{"compound": "Sr2Pd2Ag", "space_group": "P4/mbm", "method": "r²SCAN", "lattice parameter a [Å]": 7.624, "lattice constant c [Å]": 4.249}
{"compound": "Al8N4AsP3", "space_group": "Cm", "method": "HSE06", "remark": "doubtful: it includes the strain energy of another functional's geometry", "energy relative to the composition-weighted average of Al2NP and Al2NAs in their Pmn21 forms [meV/atom]": 2.443}
{"compound": "MnIrCoSi", "space_group": "Imm2", "method": "MACE-MPA-0 (machine-learned potential)", "cell volume per atom [A^3/atom]": 12.5}
{"compound": "Cd2OS", "space_group": "P3m1", "system": "N substituting for O, 25% N", "method": "r²SCAN", "lattice parameter a [Å]": 3.796, "lattice constant c [Å]": 6.513, "average distance from the dopant site to its 4 nearest neighbors [Å]": 2.189, "volume change per atom [%]": -0.760}
{"compound": "orthorhombic Ta4TiWMo10", "space_group": "Cmmm", "method": "PET-OMat-S (machine-learned potential)", "G_Hill [GPa]": 77.92, "Young's modulus (Voigt–Reuss–Hill average) [GPa]": 210.0, "highest Γ-point phonon frequency of the simulation cell [cm-1]": 273.4, "energy relative to the composition-weighted average of Ta2TiMo5 and Ta2WMo5 in their I4/mmm forms [meV/atom]": -4.685, "Hill-averaged Poisson ratio": 0.347, "longitudinal wave speed cL in a polycrystal [km s⁻¹]": 5.230}
{"compound": "tetragonal SrCu4Ga4(100) slab", "space_group": "I4/m", "system": "8.3 Å film", "method": "BLYP", "calculated E_gap [eV]": 0.00}
{"compound": "hexagonal scandium monoantimonide", "space_group": "P63/mmc", "method": "SevenNet-l3i5 (machine-learned potential)", "cell volume per atom [A^3/atom]": 25.8, "experimental value": "ScSb (Fm-3m): volume 25.05 Å³/atom (diffraction)"}
{"compound": "Ti3Ag4", "space_group": "I4/mmm", "system": "neutral Ag vacancy (next to 8 Ag and 6 Ti), 35-atom cell", "method": "r²SCAN", "mean outward relaxation of the nearest neighbours around the defect [Å]": -0.060, "maximum host-atom displacement Δr_max [Å]": 0.200}
{"compound": "hexagonal Nb4SnC2P(11-20) slab", "space_group": "P-6m2", "system": "6.5 Å film", "method": "r²SCAN", "specific surface energy [J/m²]": 2.30}
{"compound": "Fr2YInI6", "space_group": "Fm-3m", "system": "Cl substituting for I, 1 in 24", "method": "PET-MAD-S 1.6 (machine-learned potential)", "ΔE_sub [eV]": -0.97}
{"compound": "Ti2In5", "system": "(100)-cut slab, about 10 Å thick, with Cd for the outermost In", "method": "PBEsol", "spin polarization near the Fermi level [%]": 10.47, "maximum atom-resolved spin moment [Bohr magnetons]": 1.014}
{"compound": "tetragonal RuRh6Pd", "space_group": "P4/mmm", "system": "neutral rhodium on the palladium site (Rh_Pd), 32-atom cell, from the pure elements", "method": "r²SCAN", "defect formation enthalpy ΔHf [eV]": -0.19}
{"compound": "orthorhombic Zn2HgS3", "space_group": "Cmc21", "method": "PBEsol", "hole conductivity effective mass (directional harmonic mean) [m_e]": 0.305, "G_Hill [GPa]": 26.99, "Young's modulus (Voigt–Reuss–Hill average) [GPa]": 71.98, "highest Γ-point phonon frequency of the simulation cell [cm-1]": 330.2, "Hill-averaged Poisson ratio": 0.333, "longitudinal wave speed cL in a polycrystal [km s⁻¹]": 4.379}
{"compound": "tetragonal NbPt9Zn2", "space_group": "P4/mmm", "system": "lithium substitutional on zinc (Li_Zn), 1 in 4", "method": "PET-MAD-S 1.6 (machine-learned potential)", "ΔE_sub [eV]": -0.27}
{"compound": "MgCd6ZnSe8", "space_group": "I-4m2", "system": "neutral Cd vacancy, 32-atom cell", "method": "revM11", "remark": "doubtful", "calculated largest eigenvalue gap in the neighborhood of the Fermi level [eV]": 5.122, "calculated highest occupied to lowest unoccupied eigenvalue gap [eV]": 5.122, "cell spin magnetic moment [Bohr magnetons]": 2}
{"compound": "tetragonal BeAg2GeS4", "space_group": "I-4", "method": "PET-OMat-S (machine-learned potential)", "G_Hill [GPa]": 23.43, "Young's modulus (Voigt–Reuss–Hill average) [GPa]": 62.72, "single-crystal elastic constant C11 [GPa]": 92.21, "single-crystal elastic constant C12 [GPa]": 56.73, "single-crystal elastic constant C13 [GPa]": 52.90, "single-crystal elastic constant C33 [GPa]": 76.59}
{"compound": "tetragonal PtPdNi2", "space_group": "P4mm", "system": "iron substitutional on nickel (Fe_Ni) (next to 8 Ni and 4 Pt), 1 in 16", "method": "r²SCAN", "electronic density of states near the Fermi level (within about 0.4 eV) [states/eV per atom]": 0.976, "spin polarization near the Fermi level [%]": -55.17, "cell spin magnetic moment [Bohr magnetons]": 19.57, "maximum atom-resolved spin moment [Bohr magnetons]": 3.307}
{"compound": "monoclinic Zr8C4O3", "space_group": "C2/m", "system": "neutral zirconium vacancy (V_Zr) (next to 3 C and 2 O), 30-atom cell", "method": "HISS", "electronic density of states near the Fermi level (within about 0.4 eV) [states/eV per atom]": 0.231}
{"compound": "neodymium monotelluride", "system": "(001)-cut slab, about 10 Å thick, with Mn for the outermost Nd", "method": "PBEsol", "net magnetization [μB per atom]": 2.18}
{"compound": "orthorhombic CsLiCu2Br4", "space_group": "I222", "method": "HISS+SOC", "calculated Eg^dir [eV]": 4.923, "hole conductivity effective mass (directional harmonic mean) [m_e]": 1.566}
{"compound": "PtN2", "space_group": "Pa-3", "system": "V substituting for Pt, 1 in 8", "method": "r²SCAN+rVV10", "remark": "doubtful: it includes the strain energy of another functional's geometry", "ΔE_sub [eV]": -1.22}
{"compound": "orthorhombic Ti2NbB4", "space_group": "Immm", "system": "neutral boron vacancy (V_B) (3-fold site), 35-atom cell", "method": "HISS", "electronic density of states near the Fermi level (within about 0.4 eV) [states/eV per atom]": 0.225}
{"compound": "trigonal Y3RhIn2Al3", "space_group": "P31m", "system": "iron substitutional on aluminum (Fe_Al), 1 in 9", "method": "r²SCAN", "electronic density of states near the Fermi level (within about 0.4 eV) [states/eV per atom]": 0.446, "spin polarization near the Fermi level [%]": -3.74, "cell spin magnetic moment [Bohr magnetons]": 3.294, "maximum atom-resolved spin moment [Bohr magnetons]": 3.227}
{"compound": "Fe3Ni5", "space_group": "R3m", "system": "(11-20) surface, 3.7 Å film", "method": "r²SCAN", "workfunction [eV]": 4.05}